{"compound": "NaAg3Ge2O6", "space_group": "P1, #1", "method": "HSE06 hybrid DFT", "theoretical smallest direct band-gap energy Eg,dir [eV]": 2.16, "theoretical SOC-corrected band gap [eV]": 1.76}
{"compound": "LiRh4In5", "space_group": "P4/m, #83", "system": "(210) face", "method": "r2SCAN+rVV10", "work function Φ [eV]": 4.2}
{"compound": "NaGe3P3", "space_group": "P4/m, #83", "method": "r2SCAN+rVV10", "crystallographic density Dx [g/cm³]": 3.08, "crystal binding energy relative to isolated atoms [eV/atom]": 3.55}
{"compound": "Bi3FeO7", "space_group": "P21, #4", "method": "r2SCAN+U+rVV10", "formation energy [eV/atom]": -1.3}
{"compound": "Sb2P2TeO8(PO4)2(P2O7)", "space_group": "R-3, #148", "method": "r2SCAN+rVV10", "crystallographic density Dx [g/cm³]": 3.86, "energy relative to competing phases [meV per atom]": 49, "crystal binding energy relative to isolated atoms [eV/atom]": 4.87}
{"compound": "ordered Mg0.5Hg0.5SnAs2", "space_group": "I-4, #82", "system": "hydrogen at an interstitial site (H_i)", "method": "a hydrogen-like model (on r2SCAN+rVV10's band mass)", "remark": "a hydrogen-like estimate", "distance of the deepest charge transition level from the closer band edge [eV]": 0.00, "donor energy level below the bottom of the conduction band [eV]": 0.00}
{"compound": "ZnBe3Te4", "space_group": "I-42m, #121", "system": "hydrogen at an interstitial site (H_i)", "method": "the study of a defect in HSE06 (with r2SCAN's lattice and size correction)", "donor level below the CBM (HSE06) [eV]": 1.90, "HSE06 acceptor ionisation energy of the defect, measured from the top of the valence band [eV]": 0.84, "HSE06 depth of the defect's deepest level from the nearer band edge [eV]": 0.84, "HSE06 formation energy of H_i⁺ at the VBM (H2 gas reference) [eV]": 1.39}
{"compound": "HgRhO2", "space_group": "R-3m", "method": "DFT (PBEsol)", "modulus of rigidity (G) [GPa]": 29, "elastic modulus [GPa]": 78}
{"compound": "Mg26SnSe27", "space_group": "Fm-3m", "method": "HSEsol", "theoretical electronic band gap [eV]": 2.2}
{"compound": "Sb2O3", "space_group": "R-3c, #167", "experiment": "Sb2O3 (phase not stated): cohesive energy 4.14 eV per atom (heats of formation); Sb2O3 (valentinite, Pccn): density 5.828 g/cm³ (X-ray density from cell)", "method": "r2SCAN meta-GGA", "crystallographic density Dx [g/cm³]": 4.33, "energy relative to competing phases [meV per atom]": 98, "crystal binding energy relative to isolated atoms [eV/atom]": 4.03}
{"compound": "Sr5O2(AsO3)(AsO4)", "space_group": "P1, #1", "system": "ion: Mn2+", "method": "a hybrid's calculation of manganese's light (HSE06 ΔSCF on r2SCAN+U's structure, scaled to measurement)", "luminescence energy of divalent manganese [eV]": 1.91}
{"compound": "Zr5Ir3C", "space_group": "P63/mcm", "system": "(10-11) surface", "method": "r2SCAN meta-GGA", "surface formation energy [J m-2]": 2.0}